Simulation summary

Ni4Cu3 [I4/mmm] was studied in PBEsol, where its elastic constant C13 equals 170.1 GPa, its elastic constant C33 equals 256.4 GPa, its elastic constant C44 equals 119.9 GPa, its largest single-site spin moment (m_max) equals 0.466 μB, its Poisson's ratio (Voigt–Reuss–Hill average) equals 0.321 and its polycrystalline longitudinal sound velocity equals 5.745 km/s.
When unstrained SnTe (Fm-3m) is measured, the Poisson's ratio is 0.267 (isotropic average of measured elastic constants), the longitudinal speed of sound is 3250 m/s (ultrasonic pulse echo) and the transverse speed of sound is 1750 m/s (ultrasonic pulse echo). Within PBEsol, SnTe [P63/mmc] (on the lattice of PbTe) is found to have an elastic constant C13 of 27.38 GPa, an elastic constant C33 of 64.25 GPa, an elastic constant C44 of 30.37 GPa, a Poisson's ratio (Voigt–Reuss–Hill average) of 0.261, a polycrystalline longitudinal sound velocity of 3.062 km/s and a speed of sound (shear waves, polycrystal) of 1.742 km/s.
Within PBEsol, tantalum diboride [P6/mmm] (on the lattice of CrB2) is found to have an elastic constant C13 of 495.8 GPa, an elastic constant C33 of 1084 GPa, an elastic constant C44 of 502.3 GPa, a Poisson's ratio (Voigt–Reuss–Hill average) of 0.249, a polycrystalline longitudinal sound velocity of 8.945 km/s and a speed of sound (shear waves, polycrystal) of 5.174 km/s.
Eu2Zn2GeSn [P-6m2] was studied in r2SCAN (remark: doubtful: it relaxed to a cell whose proportions differ from the given one's by over 8%), where its elastic constant C13 equals 32.26 GPa, its elastic constant C33 equals 49.08 GPa, its elastic constant C44 equals 38.20 GPa, its largest single-site spin moment (m_max) equals 6.896 μB, its Poisson's ratio (Voigt–Reuss–Hill average) equals 0.208 and its polycrystalline longitudinal sound velocity equals 3.692 km/s.
ZrTeFI [R3m] (on the lattice of ZrTeHI) was studied in r2SCAN+D3(BJ), where its elastic constant C13 equals 22.22 GPa, its elastic constant C33 equals 61.05 GPa, its elastic constant C44 equals 10.48 GPa and its Poisson's ratio (Voigt–Reuss–Hill average) equals 0.326.
Within PBEsol, Ta2Sn [I4/mmm] is found to have an elastic constant C13 of 116.7 GPa, an elastic constant C33 of 314.3 GPa, an elastic constant C44 of 99.47 GPa, a Poisson's ratio (Voigt–Reuss–Hill average) of 0.282, a polycrystalline longitudinal sound velocity of 4.580 km/s and a speed of sound (shear waves, polycrystal) of 2.522 km/s.
Hf2Al [I4/mmm] was studied in PBEsol, where its elastic constant C13 equals 112.6 GPa, its elastic constant C33 equals 129.4 GPa, its elastic constant C44 equals 115.4 GPa, its Poisson's ratio (Voigt–Reuss–Hill average) equals 0.327, its polycrystalline longitudinal sound velocity equals 4.068 km/s and its speed of sound (shear waves, polycrystal) equals 2.062 km/s.
LiYbSe2 [R-3m] was studied in BEEF-vdW, where its elastic constant C13 equals 20.89 GPa, its elastic constant C33 equals 73.50 GPa, its elastic constant C44 equals 19.93 GPa, its Poisson's ratio (Voigt–Reuss–Hill average) equals 0.244, its polycrystalline longitudinal sound velocity equals 3.627 km/s and its speed of sound (shear waves, polycrystal) equals 2.109 km/s.
Within r2SCAN, LaHfP2 [R-3m] is found to have an elastic constant C13 of 79.17 GPa, an elastic constant C33 of 185.9 GPa, an elastic constant C44 of 90.51 GPa, a Poisson's ratio (Voigt–Reuss–Hill average) of 0.244, a polycrystalline longitudinal sound velocity of 5.277 km/s and a speed of sound (shear waves, polycrystal) of 3.069 km/s.
Within PBEsol, HfCu2Zn [P4/mmm] (on the lattice of TiCu2Zn) is found to have an elastic constant C13 of 179.7 GPa, an elastic constant C33 of 221.8 GPa, an elastic constant C44 of 120.1 GPa, a Poisson's ratio (Voigt–Reuss–Hill average) of 0.361, a polycrystalline longitudinal sound velocity of 4.768 km/s and a speed of sound (shear waves, polycrystal) of 2.221 km/s.
ordered InP0.5As0.5 [R-3m] was studied in r2SCAN, where its elastic constant C13 equals 26.36 GPa, its elastic constant C33 equals 134.1 GPa, its elastic constant C44 equals 26.63 GPa, its Poisson's ratio (Voigt–Reuss–Hill average) equals 0.268, its calculated Vickers hardness (empirical relation) equals 4.666 GPa and its polycrystalline longitudinal sound velocity equals 4.381 km/s.
RbInAsH [P63mc] was studied in LDA, where its elastic constant C13 equals 19.24 GPa, its elastic constant C33 equals 41.01 GPa, its elastic constant C44 equals 23.05 GPa, its Poisson's ratio (Voigt–Reuss–Hill average) equals 0.245, its polycrystalline longitudinal sound velocity equals 3.671 km/s and its speed of sound (shear waves, polycrystal) equals 2.134 km/s.
Within PBEsol, CeRuBiO [P4/nmm] is found to have an elastic constant C13 of 74.65 GPa, an elastic constant C33 of 84.45 GPa, an elastic constant C44 of 37.32 GPa, a largest single-site spin moment (m_max) of 0.669 μB, a Poisson's ratio (Voigt–Reuss–Hill average) of 0.323 and a polycrystalline longitudinal sound velocity of 3.671 km/s.
Within PBEsol, AgAu3Al4O8 [R-3m] is found to have an elastic constant C13 of 94.98 GPa, an elastic constant C33 of 503.9 GPa, an elastic constant C44 of 33.17 GPa, a Poisson's ratio (Voigt–Reuss–Hill average) of 0.322, a polycrystalline longitudinal sound velocity of 5.696 km/s and a speed of sound (shear waves, polycrystal) of 2.920 km/s.
K4CdAs2 [R-3m] was studied in HSE06, where its elastic constant C13 equals 6.98 GPa, its elastic constant C33 equals 38.23 GPa, its elastic constant C44 equals 4.94 GPa, its Poisson's ratio (Voigt–Reuss–Hill average) equals 0.284, its polycrystalline longitudinal sound velocity equals 3.194 km/s and its speed of sound (shear waves, polycrystal) equals 1.754 km/s.
TaRu3 [I4/mmm] was studied in PBEsol, where its elastic constant C13 equals 230.4 GPa, its elastic constant C33 equals 446.2 GPa, its elastic constant C44 equals 187.3 GPa, its Poisson's ratio (Voigt–Reuss–Hill average) equals 0.295, its polycrystalline longitudinal sound velocity equals 5.954 km/s and its speed of sound (shear waves, polycrystal) equals 3.209 km/s.